First-principles data

ordered Hf0.5Zr0.5SeTe (space group Pm), nanosheet, 1 monolayer
functional: PBE+D3(BJ)
remark: doubtful: the k-mesh, or the interpolation on it, may be too coarse
density of states N(E) averaged over approximately E_F ± 0.2 eV: 0.201 states/eV per atom

NaPb (space group P4/mmm)
functional: GGA-PBE
density of states N(E) averaged over approximately E_F ± 0.2 eV: 0.443 states/eV per atom
average electron speed at the Fermi level: 10.65 10⁵ m/s

Ni3In2Bi2 (space group C2/m)
functional: r2SCAN meta-GGA
density of states N(E) averaged over approximately E_F ± 0.2 eV: 0.498 states/eV per atom

MoReS4 (space group Cm), nanosheet, layer count 2
functional: vdW-DF-cx
density of states N(E) averaged over approximately E_F ± 0.2 eV: 0.460 states/eV per atom

AlW2 (001) surface (space group Fmmm), 19.6-Å-thick slab
functional: GGA-PBE
density of states N(E) averaged over approximately E_F ± 0.2 eV: 0.716 states/eV per atom

face-centered cubic palladium (001) surface, 9.8-Å-thick slab
functional: r2SCAN meta-GGA
density of states N(E) averaged over approximately E_F ± 0.2 eV: 1.942 states/eV per atom

CoCu5 (001) surface (space group P2/m), 18.5-Å-thick slab
functional: RPBE
density of states N(E) averaged over approximately E_F ± 0.2 eV: 0.648 states/eV per atom
spin polarization P close to the Fermi level: -48.86 %
highest spin moment of any atom: 1.454 Bohr magnetons

rock-salt yttrium monoselenide (space group Fm-3m)
functional: r2SCAN meta-GGA
density of states N(E) averaged over approximately E_F ± 0.2 eV: 0.472 states/eV per atom
average electron speed at the Fermi level: 8.912 10⁵ m/s

CoNi2Al3 (space group P-3m1)
functional: GGA-PBEsol
density of states N(E) averaged over approximately E_F ± 0.2 eV: 0.646 states/eV per atom

Fe2CoPd (110) surface (space group P4/mmm), 3.9-Å-thick slab
functional: GGA-PBE
density of states N(E) averaged over approximately E_F ± 0.2 eV: 0.889 states/eV per atom
highest spin moment of any atom: 2.959 Bohr magnetons

SnCuO2 (space group P4/nmm)
functional: revPBE+D3(BJ)
density of states N(E) averaged over approximately E_F ± 0.2 eV: 0.314 states/eV per atom

Cu (space group Fm-3m), (110) surface, 5.0 Å film
functional: GGA-PBE
remark: doubtful
density of states N(E) averaged over approximately E_F ± 0.2 eV: 0.347 states/eV per atom

PbSnSSe (space group P3m1)
functional: r2SCAN meta-GGA
density of states N(E) averaged over approximately E_F ± 0.2 eV: 0.042 states/eV per atom

copper(II) oxide (101) surface (space group P4_2/mmc), 7.7-Å-thick slab
functional: RPBE
density of states N(E) averaged over approximately E_F ± 0.2 eV: 0.721 states/eV per atom

PdAuSn2 (11-20) surface (space group P-3m1), 6.4-Å-thick slab
functional: GGA-PBE
density of states N(E) averaged over approximately E_F ± 0.2 eV: 0.512 states/eV per atom

CoNi (space group R-3m)
functional: GGA-PBEsol
density of states N(E) averaged over approximately E_F ± 0.2 eV: 1.085 states/eV per atom
average electron speed at the Fermi level: 3.423 10⁵ m/s
spin polarization P close to the Fermi level: -71.43 %
highest spin moment of any atom: 1.618 Bohr magnetons
experiment: CoNi (alloy, Fm-3m): ordered moment 1.8 μB (for Co, neutron diffuse scattering)

Hf2TiC3 (space group I4/mmm), (110) surface, 9.1 Å film
functional: GGA-PBEsol
density of states N(E) averaged over approximately E_F ± 0.2 eV: 0.172 states/eV per atom

gamma-TiCu (space group P4/nmm), (100) surface, 4.7 Å film
functional: r2SCAN meta-GGA
density of states N(E) averaged over approximately E_F ± 0.2 eV: 1.067 states/eV per atom

ordered PtGe0.5Si0.5 (space group Pmma)
functional: r2SCAN+rVV10
density of states N(E) averaged over approximately E_F ± 0.2 eV: 0.168 states/eV per atom

TiS (space group P-6m2), (11-20) surface, 9.8 Å film
functional: BLYP
density of states N(E) averaged over approximately E_F ± 0.2 eV: 0.816 states/eV per atom

AlCu, (10-10) slab, ~7 Å thick ({211} of the parent cubic lattice), outermost Cu replaced by Ni
functional: GGA-PBE
density of states N(E) averaged over approximately E_F ± 0.2 eV: 0.354 states/eV per atom

CoAl (space group R-3m), (10-10) surface, 4.6 Å film
functional: revPBE
density of states N(E) averaged over approximately E_F ± 0.2 eV: 0.683 states/eV per atom
spin polarization P close to the Fermi level: -22.55 %
highest spin moment of any atom: 1.445 Bohr magnetons

pyrite-type palladium diantimonide (001) surface, 12.9-Å-thick slab
functional: vdW-DF-C09
density of states N(E) averaged over approximately E_F ± 0.2 eV: 0.320 states/eV per atom

AuCu3-type LuGa3 (111) surface, 12.0-Å-thick slab
functional: SCAN
density of states N(E) averaged over approximately E_F ± 0.2 eV: 0.345 states/eV per atom

PdAl2 (311) surface (space group Fm-3m), 3.6-Å-thick slab
functional: r2SCAN meta-GGA
remark: doubtful
density of states N(E) averaged over approximately E_F ± 0.2 eV: 0.655 states/eV per atom

Sc2BC2 (space group I4/mmm), (110) surface, 9.4 Å film
functional: DFT-LDA
density of states N(E) averaged over approximately E_F ± 0.2 eV: 0.328 states/eV per atom

L10 PdAu (110) surface, 6.0-Å-thick slab
functional: GGA-PBEsol
remark: doubtful
density of states N(E) averaged over approximately E_F ± 0.2 eV: 1.111 states/eV per atom

PdTeSe (11-20) surface (space group P3m1), 9.8-Å-thick slab
functional: DFT-LDA
density of states N(E) averaged over approximately E_F ± 0.2 eV: 0.280 states/eV per atom

cubic dimagnesium stannide
functional: DFT-LDA
density of states N(E) averaged over approximately E_F ± 0.2 eV: 0.093 states/eV per atom

ordered W0.5Mo0.5Si2 (space group C2/m)
functional: RPBE
density of states N(E) averaged over approximately E_F ± 0.2 eV: 0.084 states/eV per atom

YIrCoSi2 (100) surface (space group I-4m2), 4.0-Å-thick slab
functional: GGA-PBE
density of states N(E) averaged over approximately E_F ± 0.2 eV: 0.781 states/eV per atom

CdSe (space group Fm-3m), (001) surface, 11.5 Å film
functional: GGA-PBE
remark: doubtful
density of states N(E) averaged over approximately E_F ± 0.2 eV: 0.157 states/eV per atom